compound	symmetry	case	theory	remark	volume [Å³/atom]	experiment
Bi1 Nb4 Rh4 Sb3	No. 215	-	r²SCAN	-	20.1	-
Cs1 Sc1 Se2	No. 160	-	PET-OMat-S (machine-learned potential)	-	29.8	-
Al1 Mg2 Zn3	No. 166	-	vdW-DF2	-	18.7	-
Ba3 Sb4 Zn2	No. 12	-	AM05	-	32.8	-
ZrMo2O8	C2/c	-1% uniaxial strain along [100]	PET-MAD-S 1.6 (machine-learned potential)	-	13.0	unstrained ZrMo2O8 (C2/c): volume 13.00 Å³/atom (diffraction)
rock-salt GaN	-	-1% strain applied along the [001] axis	rSCAN	-	9.4	unstrained GaN (P63mc): volume 11.52 Å³/atom (diffraction)
Nb1 Sc2 Si2 V1	No. 115	-	r²SCAN	-	17.6	-
Be1 Cu2 Ge1 S4	No. 121	-	SOGGA	-	16.6	-
ordered Ge0.5Si2.5C	No. 38	-	PBEsol	-	15.0	-
Cu2 Ga1 La1 Ti1	No. 119	-	HISS	doubtful: it relaxed to a cell whose proportions differ from the given one's by over 8%	19.0	-
ordered BeS0.5Se0.5	No. 115	-	PBEsol	-	15.6	-
Hf1 N1 Nb2	No. 129	(001) plane strained biaxially by +2%	r2SCAN+SOC	-	15.4	-
Au5 Mo1	No. 65	-	HSE06	not the ground state	17.7	-
Al1 Au1 Pd2	No. 123	-	PBEsol	-	14.8	-
Ag1 Mg1 Rb1 Te2	No. 119	+0.5% strain applied along the [001] axis	SCAN	-	31.8	-
C1 Ga1 Ti2	No. 160	-	HSE06	-	13.5	-
Pb1 Sb4 Sn1 Zn2	No. 82	-	LDA	-	31.4	-
O12 W1 Y6	No. 148	(11-20) plane strained biaxially by +1.5%	PET-MAD-S 1.6 (machine-learned potential)	-	13.7	unstrained O12 W1 Y6 (R-3): volume 13.48 Å³/atom (diffraction)
γ-WO3	-	-3% strain applied along the [100] axis	r²SCAN	-	13.1	unstrained WO3 (P21/c): volume 13.22 Å³/atom (diffraction)
ordered KSe0.5S0.5	No. 186	-	r²SCAN	-	32.1	-
K4 O1 Pd2 S5	No. 8	-	HSE06	-	21.7	-
ordered Sc0.5In0.5N	No. 166	(0001) plane strained biaxially by +1.5%	PET-OMAD-S (machine-learned potential)	-	12.1	-
YClBr2	C2/m	-	r2SCAN+D3(BJ)	-	33.8	-
Ga1 O4 Sb1	No. 14	-	HSE12s	-	10.6	-
A15 Cr3Ge	-	(111) plane strained biaxially by -1.5%	HSE06	-	11.3	-
B2 Cu2 Pr1	No. 69	-	PBEsol	-	12.1	-
Al4 Sr1 Y1	No. 216	(110) plane strained biaxially by -0.5%	r²SCAN	-	21.5	-
cubic CdF2	-	-	PBEsol+D3	-	12.9	volume 13.03 Å³/atom (diffraction)
ordered K0.5Na0.5PbBr3	No. 146	+1.6% strain applied along the [1-100] axis	PET-OMat-S+D3(BJ) (machine-learned potential)	-	35.4	-
Y2TaNbO8	P2	-	PBEsol	-	12.1	-
ordered YAl0.5In0.5O3	No. 8	(100) plane strained biaxially by -2%	PBEsol	-	12.4	-
Ag1 Cu1 Zn2	No. 25	-	BEEF-vdW	-	15.2	-